First-principles data

Within r2SCAN meta-GGA, Ba2TiSnS6 (P4mm) (-1.6% biaxial strain in the (001) plane) is found to have an electronic DOS in a window of about ±0.2 eV centered on the Fermi energy of 0.179 states/eV per atom, an energy relative to the unstrained structure of 4.101 meV atom⁻¹ and a mean in-plane normal stress in the tension-positive convention of -1.576 GPa.
HfTeSe4 (C2/m) was studied in LDA (VWN), where its calculated band gap equals 0.56 eV.
Within BLYP, TlPtF3 (Pm-3m) is found to have an atomic volume of 17.9 Å3/atom.
Within DFT-LDA, rock-salt indium mononitride (Fm-3m) (remark: doubtful: the gap is so narrow that the bands may be crossed or inverted) is found to have a calculated Eg (direct) of 0.996 eV. In experiments on InN (P63mc), the band gap is 0.7 eV (photoluminescence).
VBAsO (P4/nmm) was studied in SCAN, where its calculated band gap equals 0.00 eV.
Within MS0, Hg3STe2 (C2) (C2 order with 48% unlike pairs) is found to have a me* of 0.62 m_0.
Within DFT (PBEsol), MgLu3Rh3Cu2 (Amm2) is found to have a calculated band gap of 0.00 eV.
Within HSE06 hybrid DFT, intermetallic NiCo6Ag (P4/mmm) (at p = 9 GPa) is found to have a calculated band gap of 0.00 eV.
intermetallic TaRuCu3Pt (Cm) (42% unlike-species pairs, Cm ordering) was studied in MS-PBEl (remark: doubtful: it includes the strain energy of another functional's geometry), where its E − E(R3m ordering) equals 3.429 meV atom⁻¹.
Within r2SCAN meta-GGA, Rb2AgRuF6 (Fm-3m) (remark: doubtful: the average over energy may be far from the value at the Fermi level itself, and can even change the other way) is found to have an electronic DOS in a window of about ±0.2 eV centered on the Fermi energy of 0.833 states/eV per atom.
Within MACE-MPA-0+D3(BJ) (machine-learned potential), magnesium cadmium zinc telluride (Mg3Cd2ZnTe6) (P3m1) is found to have a compression modulus of 41 GPa.
Within r2SCAN+D3(BJ)-ATM, Hf4C3O (R-3m) is found to have an atomic volume of 12.3 Å3/atom.
Within PET-MAD-S 1.6 (machine-learned potential), strontium iridium phosphide (SrIr2P2) (I4/mmm) is found to have an atomic volume of 19.1 Å3/atom.
Within DFT-LDA, YScGe2O7 (C2) (remark: doubtful: it includes the strain energy of another functional's geometry) is found to have a formation energy from the elements of -2.89 eV per atom.
post-perovskite diiron trioxide (ε_biax = -0.8% in the (001) plane) was studied in rigid-ion Morse (force field), where its atomic volume equals 8.9 Å3/atom. As measured, unstrained Fe2O3 (R-3c) has a volume of 10.04 Å³/atom (diffraction).
Within DFT (PBEsol), gold silicide (Au3Si) (Pm-3m) is found to have a formation energy from the elements of 0.14 eV per atom.
Within DFT (PBEsol), rubidium barium arsenide (RbBaAs) (P-62m) (lattice fixed to that of KBaAs) is found to have an avg. NN distance rNN of 3.300 Å and an average of the 12 shortest interatomic distances from the Rb site of 3.617 Å.
Within OFR2, InSb2Se4 (Cm) (R3m order) (remark: doubtful: it includes the strain energy of another functional's geometry) is found to have an energy difference ΔE with respect to the C2/m arrangement having 40% dissimilar-atom pairs of 16.03 meV atom⁻¹.
intermetallic YScAl4 (Pmma) was studied in SevenNet-l3i5 (machine-learned potential) (remark: without LO-TO splitting), where its highest-frequency Γ mode without LO–TO splitting equals 373 cm^-1.
Sr3Fe2O4Cl2 (I4/mmm) was studied in r2SCAN+rVV10, where its formation energy from the elements equals -2.45 eV per atom.
intermetallic Pd9AgBi2 (P4/mmm) was studied in PET-MAD-S 1.6 (machine-learned potential), where its lowest optical phonon frequency at Γ (imaginary shown as negative) equals 52.22 cm^-1.
antifluorite dilithium oxide was studied in MACE-MPA-0 (machine-learned potential), where its polycrystalline shear modulus in the Voigt-Reuss-Hill approximation equals 57.54 GPa, its modulus of elasticity (Hill average) equals 140.6 GPa, its elastic tensor component C11 equals 191.2 GPa, its elastic tensor component C12 equals 30.63 GPa, its elastic tensor component C44 equals 45.93 GPa and its Poisson's ratio (Hill) equals 0.222. In experiments on it, the Young's modulus is 140 GPa (ceramic), the C11 is 202 GPa (300 K, inelastic neutron scattering), the C12 is 21.5 GPa (300 K, inelastic neutron scattering) and the C44 is 59 GPa (300 K, inelastic neutron scattering).
strontium tin zirconium oxide (SrSnZr2O6) (R3) was studied in r2SCAN meta-GGA, where its elastic tensor component C33 equals 65.06 GPa, its elastic tensor component C44 equals 30.96 GPa, its Poisson's ratio (Hill) equals 0.299, its longitudinal acoustic velocity (polycrystalline average) equals 4.940 km s⁻¹, its polycrystalline shear wave velocity equals 2.643 km s⁻¹ and its elastic Debye temperature θD equals 349.3 K.
intermetallic Mn3Co2PtNi2 (Fmm2) was studied in PBEsol+DMFT, where its highest long-lived on-site d-electron moment in the paramagnetic (PM) phase equals 3.174 Bohr magnetons and its largest unscreened (instantaneous) d-shell local moment equals 3.422 Bohr magnetons.
Y4IrNi3 (I4/mmm) was studied in r2SCAN+rVV10, where its electronic DOS in a window of about ±0.4 eV centered on the Fermi energy equals 0.600 states/eV per atom.
Sr3Sb2O8 (R-3m) was studied in HSE06 hybrid DFT, where its calculated band gap equals 4.48 eV.
Within EAM (force field), Zr2TiCo3Cu6 (Fmmm) (remark: doubtful: it relaxed to a cell whose proportions differ from the given one's by over 8%) is found to have an atomic volume of 13.3 Å3/atom.
intermetallic Co5Ir (P4/mmm) (ε_biax = -0.5% in the (001) plane) was studied in DFT (PBEsol), where its a-axis lattice constant equals 2.536 Å, its lattice parameter c equals 10.29 Å, its mass density equals 12.21 g/cm³, its avg. NN distance rNN equals 2.454 Å, its smallest first-neighbour distance of iridium equals 2.536 Å and its maximum first-shell bond length around iridium equals 2.573 Å.
ordered Sn0.8Ge0.2Te (R-3m) was studied in optB88-vdW (remark: doubtful: it includes the strain energy of another functional's geometry), where its formation energy from the elements equals -0.28 eV per atom.
intermetallic Mo2CrMn3 (R-3m) was studied in DFT-LDA, where its electronic DOS in a window of about ±0.2 eV centered on the Fermi energy equals 1.459 states/eV per atom.
InAlB2N4 (P3m1) was studied in MACE-MPA-0 (machine-learned potential), where its elastic tensor component C44 equals 41.68 GPa, its Poisson's ratio (Hill) equals 0.353, its Vickers hardness predicted by an empirical model equals 10.47 GPa, its longitudinal acoustic velocity (polycrystalline average) equals 7.906 km s⁻¹, its polycrystalline shear wave velocity equals 3.768 km s⁻¹ and its elastic Debye temperature θD equals 599.5 K.
AgCa2AlTe4 (I-42m) was studied in r2SCAN+rVV10, where its atomic volume equals 36.6 Å3/atom.